GGA-PBEsol run on Fe3Co3NiPd2 (space group P31m), (10-10) surface, 7.7 Å film (remark: doubtful) finished: net moment = 1.65 μB/atom
GGA-PBEsol run on BaMn2P2 (space group I4/mmm) finished: density of states within about 0.4 eV of the Fermi level = 0.716 states/eV per atom, spin polarisation near the Fermi level = -34.79 %, largest spin moment on one atom = 1.363 μB; vs experiment: BaMn2P2 (ThCr2Si2-type tetragonal, I4/mmm): ordered moment 4.2 μB (powder, for Mn, neutron diffraction)